We ran r2SCAN meta-GGA on MgZn2Se3 (Imm2) (+3% uniaxial strain along [001]) and found that its volume is 24.0 Å³ per atom. When NaFeN (No. 186) (-1% biaxial strain in the (10-10) plane) is calculated with PET-OMat-S+D3(BJ) (machine-learned potential), the volume is 12.4 Å³ per atom. We ran DFT (PBE) on In₅NP₂As₂ (No. 160) and found that its volume is 25.5 Å³ per atom. We ran PET-OMAD-S (machine-learned potential) on HfTi (R-3m) and found that its volume is 19.2 Å³ per atom. When akimotoite (magnesium metasilicate) is calculated with DFT (PBE), the volume is 9.1 Å³ per atom. Experimentally, MgSiO3 (R-3) has a volume of 8.75 Å³/atom (diffraction). We ran LAK on CaZnO₂ (No. 156) and found that its volume is 15.1 Å³ per atom. We ran DFT (PBE) on K₂VAsO₆ (No. 225) (at 9 GPa) and found that its volume is 10.6 Å³ per atom. We ran r2SCAN meta-GGA on GeBi2SeTe3 (Imm2) and found that its volume is 33.5 Å³ per atom.